DFT results

| formula | system | functional | average volume per atom [Å^3/atom] | measured |
|---|---|---|---|---|
| α-PbO2-type GeO2 | -0.75% isotropic strain within the (001) plane | LAK | 9 | unstrained GeO2 (P42/mnm): volume 9.21 Å³/atom (diffraction) |